DFT results

trigonal W3O [#163] by DFT-PBEsol -> density of states within about 0.4 eV of the Fermi level 0.695 states/eV per atom
hexagonal VNb2N3 [#187], +3.6% biaxial strain in the (0001) plane by DFT (LDA) -> density of states within about 0.4 eV of the Fermi level 0.277 states/eV per atom
monoclinic VTa3O8 [#10] by DFT-r2SCAN -> density of states within about 0.4 eV of the Fermi level 0.329 states/eV per atom, spin polarisation near the Fermi level 42.90 %, largest spin moment on one atom 2.296 μB
C14 Fe2Ti, -3% biaxial strain in the (0001) plane by LAK (remark: doubtful) -> density of states within about 0.4 eV of the Fermi level 0.576 states/eV per atom, spin polarisation near the Fermi level -2.63 %, largest spin moment on one atom 2.379 μB; vs lab value: Fe2Ti (P63/mmc): ordered moment = 1.4 μB (for Fe, the largest, on the 6h site, at 4 K)
orthorhombic ordered Ta0.25Nb0.75S2 [#65] by DFT-PBE -> density of states within about 0.4 eV of the Fermi level 0.527 states/eV per atom
ThB12 [Fm-3m], -1.2% biaxial strain in the (111) plane by DFT-PBEsol -> density of states within about 0.4 eV of the Fermi level 0.126 states/eV per atom, energy relative to the unstrained cell 4.871 meV/atom, mean in-plane stress, positive in tension -7.832 GPa
B2 WMo [Pm-3m] by vdW-DF2 -> density of states within about 0.4 eV of the Fermi level 0.595 states/eV per atom, energy relative to the Cmmm order -8.182 meV/atom
cubic RuO2 [#205], at 3 GPa by DFT-PBE -> density of states within about 0.4 eV of the Fermi level 0.488 states/eV per atom
orthorhombic Ni2CoFe [#25] by DFT-PBEsol -> density of states within about 0.4 eV of the Fermi level 0.841 states/eV per atom, spin polarisation near the Fermi level -47.28 %, largest spin moment on one atom 2.739 μB
Nb2Re2Se7Te [Pm], -3% biaxial strain in the (001) plane by PBE+D3(BJ) -> density of states within about 0.4 eV of the Fermi level 0.510 states/eV per atom, energy relative to the unstrained cell 24.16 meV/atom, mean in-plane stress, positive in tension -6.207 GPa
ReTe2 [Pa-3] by rev-vdW-DF2 (remark: doubtful) -> density of states within about 0.4 eV of the Fermi level 1.024 states/eV per atom, energy relative to the trigonal prismatic (2H) structure 35.12 meV/atom
orthorhombic GaMg14Ba [#38], +1% biaxial strain in the (010) plane, other dimensions held by DFT (LDA) -> density of states within about 0.4 eV of the Fermi level 0.485 states/eV per atom, energy relative to the unstrained cell 1.136 meV/atom, mean in-plane stress, positive in tension 0.709 GPa
rhombohedral Ni3Ru2Ta2Si8 [#160], +1.5% biaxial strain in the (0001) plane by DFT-PBEsol -> density of states within about 0.4 eV of the Fermi level 0.489 states/eV per atom, energy relative to the unstrained cell 3.471 meV/atom, mean in-plane stress, positive in tension 2.475 GPa
orthorhombic NbW2RuO8 [#65] by DFT-r2SCAN (remark: doubtful) -> density of states within about 0.4 eV of the Fermi level 0.318 states/eV per atom
hexagonal V4NbC3 [#194], at 5 GPa by rSCAN -> density of states within about 0.4 eV of the Fermi level 0.592 states/eV per atom
trigonal ordered NbS1.25Se0.75 [#156] by LDA (VWN) (remark: doubtful) -> density of states within about 0.4 eV of the Fermi level 0.704 states/eV per atom